Task: estimate the r2SCAN+D3(BJ) result for In<sub>5</sub>Ga<sub>3</sub>Te<sub>4</sub>Se<sub>4</sub> in P3m1.
Answer: volume 31 Å³ per atom

Task: estimate the SevenNet-0 (machine-learned potential) result for In2GaAs3 in C2/m (+2% biaxial strain in the (001) plane, other dimensions held) (remark: doubtful: this method may have relaxed the cell to another structure than the given one).
Answer: energy relative to the unstrained cell 5.744 meV/atom and mean in-plane stress, positive in tension 1.857 GPa

Q: What does r2SCANh give for Mg2Cd5S5Se2 in Cm?
A: The calculated band gap is 2.3 eV.

Q: What does PBEsol give for Cd<sub>2</sub>Al<sub>2</sub>O<sub>5</sub> in R3m?
A: The hole mass (harmonic mean over directions) is 2.547 m_e.

Task: estimate the HSE06 result for CsFeF<sub>6</sub> in R-3m.
Answer: hole mass (harmonic mean over directions) 5.237 m_e and largest spin moment on one atom 2.753 μB

Q: What does LDA give for ordered Zr<sub>0.75</sub>Hf<sub>0.25</sub>O<sub>2</sub> in Pmm2 (remark: doubtful)?
A: The hole mass (harmonic mean over directions) is 1.583 m_e.

Q: What does SevenNet-l3i5 (machine-learned potential) give for WAl12 in Im-3?
A: The volume is 17 Å³ per atom.

Q: What does HSE06 give for Sc<sub>2</sub>In<sub>3</sub>AlN<sub>6</sub> in P3m1?
A: The calculated smallest direct gap is 2.634 eV.

Q: What does HSE06 give for La<sub>4</sub>AsS<sub>7</sub> in P-4m2?
A: The calculated band gap is 0.0 eV.

Q: What does HSE06 give for Ag<sub>2</sub>B<sub>2</sub>SSe<sub>3</sub> in P1 (P1 order with 42% unlike pairs)?
A: The calculated band gap is 2.7 eV.

Q: What does MS1 give for HfSnPtSe6 in P3m1 (remark: doubtful: it includes the strain energy of another functional's geometry)?
A: The energy of formation is -0.7 eV per atom.

Task: estimate the HSE06+D3(BJ) result for C6H15Cl3CuN2O in Pna21 (at 1 GPa).
Answer: largest spin moment on one atom 0.691 μB

Task: estimate the PET-OMat-S (machine-learned potential) result for MnFePdNi<sub>5</sub> in P4/mmm.
Answer: lowest optical phonon at the zone centre (negative if imaginary) 135.6 cm⁻¹

Task: estimate the HSE06 result for YScN<sub>2</sub> in C2/m (-4.5% uniaxial strain along [010], other dimensions held).
Answer: calculated smallest direct gap 1.363 eV

Task: estimate the PET-MAD-S 1.6+D3(BJ) (machine-learned potential) result for InAl<sub>5</sub>P<sub>6</sub> in C222 (-1.5% biaxial strain in the (001) plane).
Answer: volume 21 Å³ per atom

Q: What does N12 give for Cd<sub>2</sub>HfTiO<sub>6</sub> in R3 (-3% uniaxial strain along [0001]) (remark: doubtful)?
A: The mean electron mass is 2.51 electron masses.

Task: estimate the r2SCAN result for PdHgIn<sub>4</sub> in Imma.
Answer: volume 24 Å³ per atom

Q: What does PBEsol+D4 give for KRb3Li4Te4 in Amm2, #38?
A: The calculated band gap is 2.4 eV.

Q: What does r2SCAN give for NbAs<sub>2</sub> in C2/m?
A: The energy of formation is -0.6 eV per atom.

Q: What does HSE06 give for MgZnV<sub>2</sub>O<sub>6</sub> in Amm2 (spins up-up-down)?
A: The net moment is 0.1 μB per atom.

Q: What does WC give for VMn2 in Fd-3m?
A: The density of states within about 0.2 eV of the Fermi level is 1.770 states/eV per atom.

Q: What does PBEsol give for Sc<sub>3</sub>Cu<sub>2</sub>Li in P4/mmm?
A: The lowest optical phonon at the zone centre (negative if imaginary) is 85.46 cm⁻¹.

Q: What does Vashishta (force field) give for keatite (SiO<sub>2</sub>) (-3% uniaxial strain along [110])?
A: The volume is 14 Å³ per atom.
Experimentally, unstrained SiO2 (P43212) has a volume of 13.22 Å³/atom (293 K, diffraction).

Q: What does mBEEF give for SnReS2Se2 in C2/m (remark: doubtful: differences from other cells or methods may come from unequal k-meshes, smearings or other settings)?
A: The largest spin moment on one atom is 2.096 μB.

Q: What does rev-vdW-DF2 give for PtNb2Se6 in C2/m (at 3 GPa)?
A: The density of states within about 0.2 eV of the Fermi level is 0.215 states/eV per atom.

Task: estimate the PBEsol result for C8Br8O2Te2 in P-1 (remark: doubtful).
Answer: hole mass (harmonic mean over directions) 4.228 m_e

Q: What does r2SCAN+rVV10+SOC give for CsHg in P-1?
A: The volume is 44 Å³ per atom.

Q: What does OFR2 give for ordered Ti<sub>0.75</sub>Zr<sub>0.25</sub>C in Cmmm?
A: The density of states within about 0.2 eV of the Fermi level is 0.147 states/eV per atom.

Q: What does MS0 give for Ti<sub>2</sub>W<sub>7</sub> in P-3m1?
A: The calculated band gap is 0.0 eV.

Task: estimate the sX-LDA result for Fr2NaLiSe2 in P-4m2 (+3% uniaxial strain along [100]).
Answer: calculated band gap 2.1 eV

Q: What does r2SCAN give for Ba4CaO5 in I4/m (on the lattice of Sr4CaO5)?
A: The shear modulus (Hill average) is 47.68 GPa, the Young's modulus (Hill average) is 127.1 GPa, the elastic constant C11 is 262.9 GPa, the elastic constant C12 is 112.1 GPa and the elastic constant C13 is 61.78 GPa.

Task: estimate the SevenNet-l3i5 (machine-learned potential) result for MnNi<sub>5</sub>Al in P4/mmm (remark: not the ground state).
Answer: bulk modulus 150 GPa